Compound & Symmetry & Functional & Volume per atom [Å^3/atom] & measured \\
\hline
rock-salt SrTe & - & PBEsol, at 300 K with vibrations, on the crystal relaxed again in that & 36.6 & - \\
BaGa2Ge2O8 & P2_1/c, #14 & revPBE & 16.8 & volume = 15.61 Å³/atom (diffraction) \\
Tl2O3 & Ia-3, #206 & GGA-PBE & 15.6 & volume = 14.61 Å³/atom (diffraction) \\
FeO & Fm-3m & AM05 & 9.3 & volume = 10.12 Å³/atom (298 K, diffraction) \\
B2 YAg & - & PET-MAD (a learned potential that was trained on r2SCAN), at its own relaxed structure and not DFT's & 24.0 & volume = 23.52 Å³/atom (diffraction) \\
V6O13 & C2/m & r²SCAN & 11.4 & volume = 11.49 Å³/atom (diffraction) \\
K4Si23 & Pm-3n & PBE0 & 20.1 & volume = 20.24 Å³/atom (diffraction) \\
Mo2BC & Cmcm, #63 & PBE0 & 10.1 & - \\